DFT results

At the DFT-r2SCAN level, the (110) surface of HfSnS3Se in Imm2 (15.6 Å film) shows a conduction band minimum below the vacuum level of 5.38 eV.
According to HISS, a substitutional Pd impurity at the Rh site (4-fold site) in YRh₆Si₄ in P6̄m2 (1 in 18) has a density of electronic states g(E) within roughly 0.4 eV on either side of the Fermi level of 0.239 states/eV per atom.
At the r2SCAN+D3(BJ) level, TaCl₄ in C2/m shows an a of 11.84 Å, a b-axis length of 6.760 Å and a c-axis lattice parameter of 8.197 Å. When TaCl4 (C2/m) is measured, a = 11.898, b = 6.775, c = 8.145 Å (diffraction cell quoted from ICSD 402406, on the paper's own axes).
According to revTPSS, an isolated sheet of SbSe₂ in C2/m (1 layer) has a theoretical VBM–CBM gap of 1.17 eV.
According to DFT-PBEsol, a substitutional Hf impurity at the Ti site in TiRu₃RhAl₃ in P4mm (1 in 4) has a density of electronic states g(E) within roughly 0.4 eV on either side of the Fermi level of 0.545 states/eV per atom.
According to GW (G₀W₀@r2SCAN), Bi substituting for Ca in CaAl2O4 in P21/m (1 in 4) (remark: doubtful) has a theoretical largest eigenvalue gap in the neighborhood of the Fermi level of 2.756 eV.
At the DFT-PBEsol level, a neutral Hf-on-Ni antisite defect (3-fold site) in HfTi₂Ni₂Si₃ in Pm (32-atom cell, from the pure elements) shows a formation enthalpy of 1.01 eV.
According to PET-OMAD-S (machine-learned potential), the Sc₂Hf₃N₄(101̄1) surface in P3̄m1 (10.8 Å film) has a surface formation energy of 2.27 J m⁻².